Computed values

ReAg2Cl6 [No. 148], -0.8% biaxial strain in the (0001) plane; rev-vdW-DF2; unit-cell parameter a: 6.457 Å; lattice constant c: 16.86 Å; theoretical density: 5.030 g/cm³; mean nearest-neighbour distance: 2.407 Å; min. Re–1NN distance: 2.369 Å; longest Re–neighbour distance in the first coordination sphere: 2.369 Å [experimental value: unstrained ReAg2Cl6 (R-3): a = 6.573, c = 16.731 Å (293 K, diffraction)]
Sc2TeSe [No. 156]; PBE+D3(BJ); unit-cell parameter a: 3.844 Å; lattice constant c: 22.37 Å; theoretical density: 5.159 g/cm³; mean nearest-neighbour distance: 2.769 Å; min. Se–1NN distance: 2.608 Å; longest Se–neighbour distance in the first coordination sphere: 2.813 Å
CdAl2S4 [I-4]; LDA; unit-cell parameter a: 5.448 Å; lattice constant c: 10.09 Å; theoretical density: 3.266 g/cm³; mean nearest-neighbour distance: 2.286 Å [experimental value: a = 5.564, c = 10.32 Å (defect chalcopyrite, 298 K), density 3.04 g/cm³ (direct experimental density, not x-ray)]
MgCdZn2O4 [No. 156], -2% uniaxial strain along [11-20]; PBE; unit-cell parameter a: 3.365 Å; lattice constant c: 11.03 Å; theoretical density: 5.161 g/cm³; mean nearest-neighbour distance: 2.014 Å; min. Zn–1NN distance: 1.987 Å; longest Zn–neighbour distance in the first coordination sphere: 2.031 Å
Li2ZrN2 [No. 164]; PBEsol; unit-cell parameter a: 3.260 Å; lattice constant c: 5.423 Å; theoretical density: 4.428 g/cm³; mean nearest-neighbour distance: 2.106 Å; min. Li–1NN distance: 2.073 Å; longest Li–neighbour distance in the first coordination sphere: 2.272 Å [experimental value: a = 3.285, c = 5.461 Å (powder diffraction)]
NbO2 [No. 88]; PBE; unit-cell parameter a: 9.714 Å; lattice constant c: 6.041 Å; theoretical density: 5.821 g/cm³; mean nearest-neighbour distance: 1.958 Å [experimental value: NbO2 (tetragonal, I41/a): density 5.9 g/cm³ (theoretical density)]
Cd3S2Se [No. 12], -3.6% biaxial strain in the (001) plane; PBEsol; unit-cell parameter a: 16.28 Å; b lattice parameter: 3.739 Å; lattice constant c: 8.014 Å; theoretical density: 6.688 g/cm³; mean nearest-neighbour distance: 2.629 Å; min. Se–1NN distance: 2.641 Å
Hf3Al3C5 [No. 194], -1% biaxial strain in the (0001) plane; r2SCAN; unit-cell parameter a: 3.285 Å; lattice constant c: 27.52 Å; theoretical density: 8.732 g/cm³; mean nearest-neighbour distance: 2.116 Å; min. C–1NN distance: 1.897 Å; longest C–neighbour distance in the first coordination sphere: 2.337 Å
LuNi2B2C [No. 139], +3% biaxial strain in the (001) plane; PBEsol; unit-cell parameter a: 3.534 Å; lattice constant c: 10.15 Å; theoretical density: 8.542 g/cm³; mean nearest-neighbour distance: 1.846 Å; min. Ni–1NN distance: 2.053 Å; longest Ni–neighbour distance in the first coordination sphere: 2.053 Å [experimental value: unstrained LuNi2B2C (I4/mmm): a = 3.472 Å (298 K)]
YSc2InN4 [Pmm2], +0.8% biaxial strain in the (001) plane; PBE; unit-cell parameter a: 3.323 Å; b lattice parameter: 4.703 Å; lattice constant c: 6.554 Å; theoretical density: 5.669 g/cm³; mean nearest-neighbour distance: 2.287 Å; min. In–1NN distance: 2.352 Å
AlSbO4 [No. 152], at 1.5 GPa; PBE; unit-cell parameter a: 5.188 Å; lattice constant c: 11.87 Å; theoretical density: 3.831 g/cm³; mean nearest-neighbour distance: 1.787 Å; shortest interatomic distance involving Al: 1.764 Å
Ti4Si3Ge [No. 10], +0.5% biaxial strain in the (001) plane; PBE; unit-cell parameter a: 4.396 Å; b lattice parameter: 3.671 Å; lattice constant c: 7.559 Å; theoretical density: 4.760 g/cm³; mean nearest-neighbour distance: 2.620 Å; min. Ge–1NN distance: 2.673 Å
B2NP [Cm]; PBE+D3(BJ); unit-cell parameter a: 5.735 Å; b lattice parameter: 2.747 Å; lattice constant c: 4.954 Å; theoretical density: 2.892 g/cm³; mean nearest-neighbour distance: 1.611 Å; angle β between the conventional lattice vectors a and c: 101.5 °
MnI2O7 [No. 63]; PBE+U; unit-cell parameter a: 10.07 Å; b lattice parameter: 8.088 Å; lattice constant c: 7.148 Å
Heusler FeCo2In [Fm-3m], -1% uniaxial strain along [111]; PBEsol; unit-cell parameter a: 5.874 Å; theoretical density: 9.458 g/cm³; mean nearest-neighbour distance: 2.517 Å; min. In–1NN distance: 2.532 Å; longest In–neighbour distance in the first coordination sphere: 2.547 Å; average lateral strain: 0.273 % [experimental value: unstrained FeCo2In (Fm-3m): a = 5.716 Å (diffraction)]
karrooite (MgTi2O5) [Cmcm], +3% biaxial strain in the (001) plane; PBE; unit-cell parameter a: 3.867 Å; b lattice parameter: 10.11 Å; lattice constant c: 9.907 Å; theoretical density: 3.431 g/cm³; mean nearest-neighbour distance: 1.934 Å; min. Ti–1NN distance: 1.844 Å [experimental value: MgTi2O5 (Cmcm): a = 3.739, b = 9.719, c = 10.016 Å (powder XRD, on the paper's own axes); unstrained MgTi2O5 (Cmcm): density 3.58 g/cm³]
Ba2PSbS6 [No. 225]; LDA; unit-cell parameter a: 9.656 Å; theoretical density: 4.573 g/cm³; mean nearest-neighbour distance: 2.533 Å
LaCeBr6 [No. 174], +3% uniaxial strain along [0001]; PBE; unit-cell parameter a: 8.060 Å; lattice constant c: 4.543 Å; theoretical density: 4.928 g/cm³; mean nearest-neighbour distance: 3.107 Å; min. La–1NN distance: 3.114 Å; longest La–neighbour distance in the first coordination sphere: 3.195 Å
AgAuCu3Al5 [No. 8], -2% biaxial strain in the (100) plane; PBE; unit-cell parameter a: 12.39 Å; b lattice parameter: 4.100 Å; lattice constant c: 7.211 Å; theoretical density: 6.873 g/cm³; mean nearest-neighbour distance: 2.492 Å; min. Al–1NN distance: 2.409 Å
LaY [No. 166]; PBE; unit-cell parameter a: 3.679 Å; lattice constant c: 17.67 Å; theoretical density: 5.480 g/cm³; mean nearest-neighbour distance: 3.631 Å
Mn5B2P [I4/mcm]; PBE; unit-cell parameter a: 5.505 Å; lattice constant c: 10.28 Å [experimental value: a = 5.533, c = 10.475 Å (295 K, X-ray powder diffraction)]
GeBiSbS4 [No. 119]; PBEsol; unit-cell parameter a: 5.483 Å; lattice constant c: 10.75 Å; theoretical density: 5.462 g/cm³; mean nearest-neighbour distance: 2.705 Å; min. Bi–1NN distance: 2.741 Å; longest Bi–neighbour distance in the first coordination sphere: 2.775 Å
TmCr6Sn6 [No. 65]; PBE; unit-cell parameter a: 5.673 Å; b lattice parameter: 9.386 Å; lattice constant c: 9.119 Å
Cs3BiSbBr9 [P3m1], +2.4% uniaxial strain along [1-100]; PBE; unit-cell parameter a: 8.321 Å; lattice constant c: 9.955 Å; theoretical density: 4.092 g/cm³; mean nearest-neighbour distance: 3.056 Å; min. Bi–1NN distance: 2.780 Å; longest Bi–neighbour distance in the first coordination sphere: 3.007 Å
c-Na3PS4, +1.5% uniaxial strain along [111]; PBEsol; unit-cell parameter a: 6.921 Å; theoretical density: 2.287 g/cm³; mean nearest-neighbour distance: 2.342 Å; min. S–1NN distance: 2.061 Å; longest S–neighbour distance in the first coordination sphere: 2.068 Å; average lateral strain: -0.682 % [experimental value: unstrained Na3PS4 (cubic, I-43m): a = 6.997 Å, density 2.2 g/cm³ (approximate value)]
AgAlTe2 [Amm2]; PBE+D3(BJ); unit-cell parameter a: 3.907 Å; b lattice parameter: 3.896 Å; lattice constant c: 13.70 Å; theoretical density: 6.212 g/cm³; mean nearest-neighbour distance: 2.768 Å
alpha-BiFeO3, -0.8% uniaxial strain along [0001]; PBE (remark: not the ground state); unit-cell parameter a: 5.566 Å; lattice constant c: 13.74 Å; theoretical density: 8.458 g/cm³; mean nearest-neighbour distance: 2.057 Å; min. O–1NN distance: 1.981 Å; longest O–neighbour distance in the first coordination sphere: 2.044 Å [experimental value: unstrained BiFeO3 (R3c): density 8.38 g/cm³ (bulk); unstrained BiFeO3 (R3c): a = 5.579, c = 13.869 Å (298 K, diffraction)]
WMoO6 [No. 6], +2% biaxial strain in the (001) plane; rev-vdW-DF2; unit-cell parameter a: 3.919 Å; b lattice parameter: 3.814 Å; lattice constant c: 7.101 Å; theoretical density: 6.062 g/cm³; mean nearest-neighbour distance: 1.792 Å; min. Mo–1NN distance: 1.679 Å
AlV [P-6m2], +1.5% biaxial strain in the (0001) plane; PBEsol; unit-cell parameter a: 2.771 Å; lattice constant c: 4.349 Å; theoretical density: 4.472 g/cm³; mean nearest-neighbour distance: 2.700 Å; min. Al–1NN distance: 2.700 Å; longest Al–neighbour distance in the first coordination sphere: 2.771 Å
Si5C3Ge2 [No. 160]; PBEsol; unit-cell parameter a: 3.044 Å; lattice constant c: 50.50 Å; theoretical density: 3.954 g/cm³; mean nearest-neighbour distance: 2.085 Å; min. Ge–1NN distance: 2.458 Å; longest Ge–neighbour distance in the first coordination sphere: 3.044 Å
InGaAl4N6 [No. 156], -0.75% biaxial strain in the (0001) plane; PBEsol; unit-cell parameter a: 3.162 Å; lattice constant c: 15.63 Å; theoretical density: 4.621 g/cm³; mean nearest-neighbour distance: 1.910 Å; min. N–1NN distance: 1.870 Å; longest N–neighbour distance in the first coordination sphere: 2.059 Å
NbTa2O6 [P-3m1], +1.2% biaxial strain in the (0001) plane; PBE; unit-cell parameter a: 3.670 Å; lattice constant c: 8.070 Å; theoretical density: 9.715 g/cm³; mean nearest-neighbour distance: 2.099 Å; min. Ta–1NN distance: 2.027 Å; longest Ta–neighbour distance in the first coordination sphere: 2.236 Å